DFT results

Pb₂CGe (R3m) | PET-MAD-S 1.6 (machine-learned potential) | lowest q = 0 optical phonon frequency ν_opt (minus sign if imaginary) 23.69 cm⁻¹
Sr₂Ti₂O₃Se₃ (Cmmm), at 6 gigapascals | DFT-HSE06 (remark: doubtful: the step to a band edge, which was taken from another method's bands, may not hold here) | theoretical lowest direct bandgap 0.916 eV
AuCdIn₈ (C222) | DFT-PBEsol | theoretical band gap E_g 0.0 eV
HMnO₂ (Cmcm) | DFT-PBEsol | theoretical band gap E_g 0.0 eV
Ba₂LaTaO₆ (C2/m) | DFT-PBEsol | minimum first-shell coordination distance d_min of Ta 2.003 Å | longest Ta–neighbour distance in the first coordination sphere 2.004 Å
CaH₄HgO₄, nanosheet | DFT-PBE | thickness d from the bottommost to the topmost atom 4.209 Å | cell parameter a 3.674 Å | lattice parameter b 6.304 Å | average Hg-site bond length (6 nearest neighbors) 2.439 Å
Na₄TiP₂O₉ (Cmme), sheared by +2.25% between the [010] and [100] axes | PET-OMAD-S (machine-learned potential) | strain energy per atom 0.243 meV atom⁻¹ | shearing stress 0.340 GPa
Li₂HCl (R3̄m) | DFT-PBE | theoretical lowest direct bandgap 4.021 eV
HgCTe₂ (R3m) | PET-OMAD-S (machine-learned potential) (remark: doubtful: it includes the strain energy of another functional's geometry) | formation energy 0.9 eV/atom
Cd₂SeSO₈ (Amm2) | MACE-MPA-0 (machine-learned potential) | G_VRH 22.52 GPa | modulus of elasticity (Hill average) 58.89 GPa | ν_VRH 0.308 | polycrystalline longitudinal sound velocity 4.294 km s⁻¹ | speed of sound (shear waves, polycrystal) 2.264 km s⁻¹ | elastic Debye temperature θ_D 308.3 K
AlB₃Sb₄ (P4̄3m) | DFT-r2SCAN | calculated density 5.452 g/cc | mean distance to the closest neighbouring atom 2.361 Å | cell parameter a 5.501 Å | average Sb-site bond length (4 nearest neighbors) 2.385 Å
MoSeTe (P6₃mc), at 2 gigapascals | DFT (LDA) | electron effective mass 0.49 m_e
C (R-3m), +1% biaxial strain in the (0001) plane | DFT (LDA) | lowest q = 0 optical phonon frequency ν_opt (minus sign if imaginary) 17.89 cm⁻¹
Ga₂ScN₃ (P3m1) | DFT-HSE06 | theoretical lowest direct bandgap 3.289 eV
baddeleyite-type hafnium dioxide | revPBE (remark: doubtful) | directionally averaged hole effective mass (harmonic mean) 2.750 m_e
stannite copper manganese tin sulfide, (001) biaxial strain, ε = +1.5% | DFT-r2SCAN | net magnetization 0.6 Bohr magnetons per atom [measured: unstrained Cu2MnSnS4 (I-42m): saturation moment per atom = 0.5875 μB (in a saturating field, 1.4 K, vibrating-sample magnetometry)]
YScAlN₃ (C2/m) | DFT-PBEsol (remark: doubtful: the gap is so narrow that the bands may be inverted) | directionally averaged hole effective mass (harmonic mean) 0.353 m_e
Sr2ZnMoO6 (Fm-3m), at 7.5 GPa | PET-MAD-S 1.6 (machine-learned potential) (remark: without LO-TO splitting) | top zone-centre optical mode 874 cm⁻¹
In₂AlAs₂Sb (Imm2), sheared by +1.5% between the [010] and [001] axes | DFT-PBE | strain energy per atom 0.690 meV atom⁻¹ | shearing stress 0.511 GPa
CoPd (Pmmn), (010) biaxial strain, ε = +0.75% | DFT-PBEsol | electronic density of states near the Fermi level (within about 0.2 eV) 1.112 states/eV per atom | spin polarization near the Fermi level -75.95 % | maximum spin magnetic moment on a single atom 1.847 μ_B | strain energy per atom 0.511 meV atom⁻¹ | average in-plane normal stress (+ tensile, − compressive) 0.944 GPa [measured: unstrained CoPd (alloy, Fm-3m): ordered moment = 2 μB (for Co, neutron diffuse scattering)]
GeBi₃SbS₇ (P3m1) | rVV10 | calculated density 5.674 g/cc | mean distance to the closest neighbouring atom 2.777 Å | cell parameter a 4.032 Å | unit-cell edge length c 21.73 Å | mean first-shell distance ⟨R⟩ for the S site 2.859 Å
Mg2PtPd (Fm-3m), -1% uniaxial strain along [111] | DFT-PBE | cell volume per atom 16 A^3/atom
WMoS2Se2 (P-6m2) | optB88-vdW (remark: without LO-TO splitting) | top zone-centre optical mode 438 cm⁻¹
HgZnSTe (R3m) | DFT-PBE | cell volume per atom 28 A^3/atom
CdZnS2 (P-4m2), -1.5% biaxial strain in the (001) plane | mBJ | theoretical lowest direct bandgap 2.906 eV
BaAg₅ (P6/mmm), cell parameters taken from BaPt₅ | DFT-r2SCAN | mean distance to the closest neighbouring atom 2.781 Å | mean first-shell distance ⟨R⟩ for the Ag site 2.726 Å
rhombohedral germanium monotelluride | DFT-HSE06 | theoretical lowest direct bandgap 0.733 eV
B3Al2Sb5 (C2) | PBE+D3(BJ) (remark: doubtful: it includes the strain energy of another functional's geometry) | formation energy 0.3 eV/atom
LuGa2AlO6 (R3), R3 order with 23% unlike pairs | DFT-PBE | cell volume per atom 11 A^3/atom
SiGeO4 (P21), -3% biaxial strain in the (001) plane | DFT-PBE | cell parameter a 4.890 Å | lattice parameter b 8.280 Å | unit-cell edge length c 5.167 Å | calculated density 2.967 g/cc | mean distance to the closest neighbouring atom 1.646 Å | minimum first-shell coordination distance d_min of Si 1.613 Å
Fe2OSe (Cmmm) | DFT-PBEsol | theoretical band gap E_g 0.0 eV
Ni3Ga (Pm-3m) | MACE-MPA-0 (machine-learned potential) | formation energy -0.3 eV/atom